DFT results

According to DFT (r2SCAN), Ta₂CuC (space group #166) has a volume of 13.7 Å³/atom.
At the r2SCAN+rVV10 level, NaW₂SbO₈ (space group #2) shows a volume of 13.4 Å³/atom.
According to r2SCAN+rVV10, (OF₂)(PF₅) (space group #6) has a volume of 13.6 Å³/atom.
At the DFT-PBEsol level, Li₂ScAg₁₁B₄ (space group #164) shows a volume of 14.3 Å³/atom.
Experiment gives AgAuZn2 (Fm-3m) a volume of 15.60 Å³/atom (diffraction). According to DFT (r2SCAN), L21 AgAuZn₂ has a volume of 15.5 Å³/atom.
At the r2SCAN+rVV10 level, PtSi₂As₂ (space group #14) shows a volume of 18.2 Å³/atom.
Experiment gives Bi2O2(TeO3) (Aem2) a volume of 16.48 Å³/atom (diffraction). At the r2SCAN+rVV10 level, Bi₂O₂(TeO₃) (space group #5) shows a volume of 16.1 Å³/atom.
At the r2SCAN+rVV10 level, Sb₂O₂ClF (space group #2) shows a volume of 18.8 Å³/atom.
At the r2SCAN+rVV10 level, In₇Ir₉S₂₄ (space group #12) shows a volume of 20.4 Å³/atom.
According to DFT (r2SCAN), SrCaPt₂Cd (space group #62) has a volume of 23.7 Å³/atom.
At the r2SCAN+rVV10 level, Sr₄BiSbTe (space group #24) shows a volume of 35.7 Å³/atom.
According to DFT (r2SCAN), CsRbCdSiSe₄ (space group #29) has a volume of 32.4 Å³/atom.
According to r2SCAN+rVV10, Ba₂HfTe₄ (space group #55) has a volume of 37.5 Å³/atom.
According to hybrid DFT (HSE06), GaSiCN (space group #156) has a volume of 10.8 Å³/atom.
According to optB86b-vdW, SiTeSe (space group #14) has a volume of 30.2 Å³/atom.
At the DFT-PBEsol level, MgTa₇O₁₂ (space group #146) shows a volume of 13.2 Å³/atom.
At the DFT (r2SCAN) level, NaMg₇Fe₄H₂₄ (space group #215) shows a volume of 7.4 Å³/atom.
At the r2SCAN+U+rVV10 level, TiV2Cl6 (space group P-31m) shows a volume of 22.1 Å³/atom.
At the vdW-DF-cx level, Re₂AlSi₂ (space group #139) shows a volume of 13.4 Å³/atom.
According to DFT (r2SCAN), ZnAlAsSe (space group #160) has a volume of 22.8 Å³/atom.
According to r2SCAN+rVV10, Pt₂HfS₆ (space group #156) has a volume of 20.3 Å³/atom.
At the r2SCAN+U level, LuCu6Ta7O22 (space group C2) shows a volume of 11.9 Å³/atom.
In the lab, TaVO5 (Pnma) shows a volume of 16.19 Å³/atom (diffraction). At the r2SCAN+D4 level, TaVO₅ (space group #62) shows a volume of 16.4 Å³/atom.
According to DFT (r2SCAN), Zr2Al5Si (space group P21/m) has a volume of 17.0 Å³/atom.